Computed values

Experiment gives ZrPtGe (Pnma) a volume of 16.91 Å³/atom (295 K, diffraction). ZrPtGe [F-43m] was studied in DFT-LDA, where its volume equals 18.8 Å³ per atom. Within GGA-PBE, monoclinic Sn2CdSeTe2 [P21/m] is found to have a volume of 29.8 Å³ per atom. Measurements on TlInTe2 (I4/mcm) find a volume of 32.28 Å³/atom (diffraction). TlSe-type thallium indium ditelluride was studied in optB88-vdW, where its volume equals 34.6 Å³ per atom. Within DFT-LDA, GaBNAs [P3m1] is found to have a volume of 13.6 Å³ per atom. Within GGA-PBEsol, Nb3Ru8Al [R3m] is found to have a volume of 15.0 Å³ per atom. Within PET-OMat-S (machine-learned potential), rhombohedral lutetium scandate (LuScO3) [R3m] ([0001] axis strained uniaxially by +1.5%) is found to have a volume of 13.3 Å³ per atom. orthorhombic PNbO4 [Cmmm] was studied in r2SCAN meta-GGA, where its volume equals 9.5 Å³ per atom. As measured, Ba2CaMoO6 (Fm-3m) has a volume of 14.71 Å³/atom (diffraction). cubic double perovskite Ba2CaMoO6 was studied in GGA-PBEsol, where its volume equals 14.5 Å³ per atom.